r2SCAN+SOC gives tetragonal La2Sb in No. 129 a V/N of 33.5 Å³/atom. Experimentally, La2Sb (I4/mmm) has a volume of 32.32 Å³/atom (diffraction).
DFT-r2SCAN gives InGa3P3Sb in Pm (+2.25% shear strain between [010] and [100]) an elastic strain energy of 1.569 meV/atom and a shearing stress of 0.944 GPa.
WC gives Ti2InGa in P4/mmm (remark: without LO-TO splitting) a maximum zone-center phonon frequency (no LO-TO splitting) of 273 cm⁻¹.
SOGGA11 predicts that orthorhombic Sc6Ni2PdZn3 in No. 65 has an enthalpy of formation of -0.52 eV/atom.